- LaYNi4Ga2 [P-6m2]: DFT-LDA density of states N(E) averaged over approximately EF ± 0.2 eV 0.606 states/eV per atom
- trirutile-type nickel tantalate: DFT-LDA maximum site-projected spin moment 1.523 Bohr magnetons; vs lab value: ordered moment 1.6 μB (for Ni, 1.5 K, neutron powder diffraction)
- TiRhCoSn [R3m]: MS1 net spin moment 0.0 μ_B/atom
- ScBiTe3 [P-1]: r2SCAN+rVV10 calculated band gap Eg 1.1 eV